Crystal  Symmetry  Case  Functional  Remark  Atomic volume [Å3/atom]  experiment
Pb2TiSnO6  P4/mmm, tetragonal  -  GGA-PBEsol  -  12.8  -
YSc6InN8  C2/m, monoclinic  under 3 GPa  GGA-PBE  -  11.9  -
Ba3Ti2SnO9  Pmm2, orthorhombic  uniaxial [010] strain of +1.5%  rigid-ion Morse (force field)  doubtful  13.3  -
δ-TiN  -  -  GGA-PBE  -  9.6  volume 9.49 Å³/atom (diffraction)
BaSrCaMgSi2O8  P3m1, trigonal  uniaxial [0001] strain of -3%  GGA-PBE  -  13.0  -
InGa3PAs3  Pm  -0.75% uniaxial strain along [010]  MACE-MPA-0+D3(BJ) (machine-learned potential)  -  23.5  -
LuMn4Cu3O12  Im-3, cubic  -  PBE+U  -  10.1  -
zinc-blende SnC  -  uniaxial [110] strain of -0.8%  GGA-PBEsol  -  15.9  -
Ag2CuSn  P3m1  at 8 GPa  r²SCAN  -  16.8  -
RuRe4  I4/mmm, tetragonal  under 3 GPa  MACE-MPA-0 (machine-learned potential)  -  14.8  -
MgZnO2  P4/mmm, tetragonal  -  LAK  -  9.7  -
NaNi2F6  P4_2nm, tetragonal  -  PBE+U  -  12.1  -